* AsCsNa2 in Fm-3m, No. 225: r2SCAN cell volume per atom 28.7 Å³/atom
* beta-tellurium trioxide, +2.25% shear, axes [1-100] and [11-20]: TPSSh calculated lowest direct band-gap energy E_dir 2.479 eV
* BaIn2O4 in R-3m, No. 166: MACE-MPA-0+D3(BJ) (machine-learned potential) (remark: without LO-TO splitting) highest optical phonon frequency at Γ 595 1/cm
* Ir2ScTi in P4/mmm, No. 123: PBEsol mass per unit volume 12.79 g/cm^3, ⟨dNN⟩ 2.689 angstrom, lattice parameter along the a axis 3.009 angstrom, cell parameter along the c axis 6.841 angstrom, mean distance between the iridium site and the 13 closest atoms 2.849 angstrom
* CoTaTe2 in P21/c, No. 14, at a pressure of 6 GPa: rev-vdW-DF2 DOS within ~0.4 eV of EF 0.735 states/eV per atom
* Re2Se3Te in P3m1, No. 156: rev-vdW-DF2 DOS within ~0.2 eV of EF 0.930 states/eV per atom
* Mg2C in Fm-3m, -2.25% biaxial strain in the (001) plane, other dimensions held: PBEsol electron effective mass m* 0.26 m_0
* C4SiTi3 in P-6m2, No. 187, at the lattice parameters of Ge3SiC4: PBEsol+DMFT calculated Eg 0.00 eV
* Cr4NbTa11 in Pm-3m, No. 221: MS-B86bl DOS within ~0.4 eV of EF 1.208 states/eV per atom
* MnRhZr2 in Cmmm, No. 65: AM05 DOS within ~0.2 eV of EF 0.458 states/eV per atom
* As2N2OSTh4 in C222, No. 21: HSE06 calculated Eg 0.96 eV
* GeSn in Amm2, No. 38, under uniaxial strain of -1.5% in the [100] direction: PBEsol+SOC DOS within ~0.2 eV of EF 0.403 states/eV per atom
* InMgPdZr in F-43m, No. 216: MS-B86bl cell volume per atom 19.4 Å³/atom
* AgS4SnTi in Imma, No. 74: PET-OMAD-S (machine-learned potential) cell volume per atom 20.6 Å³/atom
* O4TiV in Cmmm, No. 65: PBEsol+DMFT largest screened d-shell local moment in the paramagnetic phase 0.888 Bohr magnetons, maximum equal-time d-shell moment 1.545 Bohr magnetons, m*/m_band 3.107
* Mg4SeTe4Zn in I-4m2, No. 119: PBEsol mass per unit volume 4.063 g/cm^3, ⟨dNN⟩ 2.686 angstrom, lattice parameter along the a axis 4.426 angstrom, mean distance between the magnesium site and the 4 closest atoms 2.730 angstrom
* HfS8Sn2V in P3m1, No. 156, biaxially strained by +1% in the (0001) plane, cell otherwise fixed: HSE06+D3(BJ) (remark: doubtful) calculated Eg 0.46 eV
* Mg2O6PY in R3, No. 146: PBEsol ΔHf -2.68 eV atom⁻¹
* Li3NbO4 in I4/mmm: vdW-DF2 cell volume per atom 9.8 Å³/atom [experimental value: Li3NbO4 (C2/m): volume = 9.39 Å³/atom (20 K, diffraction)]
* Ir3NbV2 in P4/mmm, No. 123: HSEsol bulk modulus 318 GPa
* RbNaIrF6 in P312: r2SCAN ΔHf -2.36 eV atom⁻¹
* C2H7N3O2 in P-1, No. 2, biaxially strained by +2.4% in the (010) plane, cell otherwise fixed: r2SCAN+D3(BJ) calculated lowest direct band-gap energy E_dir 4.152 eV
* Au4Ni in I4/mmm, No. 139: EAM (force field) (remark: without LO-TO splitting) highest optical phonon frequency at Γ 193 1/cm
* C5H5NS3 in P-1: optPBE-vdW (remark: doubtful: it includes the strain energy of another functional's geometry) ΔHf 0.00 eV atom⁻¹